Calculated properties

Crystal & Symmetry & Case & Functional & Remark & Result & experimental value \\
\hline
MgLaCu2Al & I-4m2 & - & PET-OMat-S (machine-learned potential) & without LO-TO splitting & highest-frequency Γ mode without LO–TO splitting 286 cm^-1 & - \\
YFe2S3 & P-3m1 & - & PET-OMat-S (machine-learned potential) & not the ground state; without LO-TO splitting & highest-frequency Γ mode without LO–TO splitting 291 cm^-1 & - \\
BaCaAuP & F-43m & - & DFT-PBEsol & - & electron band mass 0.13 m_e & - \\
InGa3PAs3 & R3m & +1% uniaxial strain along [1-100] & hybrid DFT (HSE06) & - & calculated Eg^dir 0.815 eV & - \\
Ga3AlNAs3 & Pm & +1% biaxial strain in the (001) plane & DFT-PBEsol & - & calculated band gap Eg 0.0 eV & - \\
Cu2InAlO4 & C2/m & - & evGW0@r²SCAN & - & calculated band gap Eg 2.4 eV & - \\
Zr2GeAsTe2 & P-4m2 & - & r²SCAN+D3(BJ) & without LO-TO splitting & highest-frequency Γ mode without LO–TO splitting 239 cm^-1 & - \\
Nb2WMo4 & R3m & - & SevenNet-l3i5 (machine-learned potential) & without LO-TO splitting & highest-frequency Γ mode without LO–TO splitting 225 cm^-1 & - \\
L12 FePt3 & Pm-3m & - & hybrid DFT (HSE06) & not the ground state & net spin moment 1.3 Bohr magnetons per atom & FePt3 (disordered fcc, Fm-3m): saturation moment per atom 1 μB (disordered by cold working, low temperature) \\
Zr2Nb & I4/mmm & - & hybrid DFT (HSE06) & - & ΔHf 0.2 eV atom⁻¹ & - \\
BeZnS2 & I-42d & - & DFT-PBEsol & - & elastic constant C13 66.07 GPa; elastic constant C33 124.9 GPa; elastic constant C44 62.71 GPa; Hill-averaged Poisson ratio 0.269; longitudinal acoustic velocity (polycrystalline average) 6.593 km s⁻¹; polycrystalline shear wave velocity 3.709 km s⁻¹ & - \\
AuAg & I41/amd & - & DFT-PBEsol & - & D(E) averaged from about 0.2 eV below to about 0.2 eV above EF 0.278 states/eV per atom; ⟨vF⟩ 11.78 10⁵ m/s; direction-averaged ωp 8.223 eV; ħω_p,ab 7.973 eV; Drude ħω_p (c-axis component) 8.702 eV; direction-averaged ρλ 9.429 10⁻¹⁶ Ω m² & Au0.5Ag0.5 (alloy, Fm-3m): plasma energy 9.02 eV (film, Drude term of a Drude plus two-critical-point model) \\
CsK3AuCl3 & Pm-3m & -3% biaxial strain in the (111) plane & hybrid DFT (HSE06) & - & calculated Eg^dir 4.695 eV & - \\
Ba2SrCa3As6 & R32 & - & PET-MAD-S 1.6+D3(BJ) (machine-learned potential) & - & VRH shear modulus G 24.97 GPa; Young's modulus (Voigt–Reuss–Hill average) 62.76 GPa; maximum zone-centre phonon frequency ω_max of the modelled cell 235.9 cm^-1; energy of mixing ΔE_mix (reference states: BaCaAs2 and SrCaAs2, both in space group P-6m2) 6.541 meV per atom; Hill-averaged Poisson ratio 0.257; longitudinal acoustic velocity (polycrystalline average) 4.208 km s⁻¹ & - \\
MgAs2 & I4122 & - & PET-OMAD-S (machine-learned potential) & - & B0 38 GPa & - \\
LaPt4Zn & F-43m & - & DFT-PBEsol & - & ΔHf -0.7 eV atom⁻¹ & - \\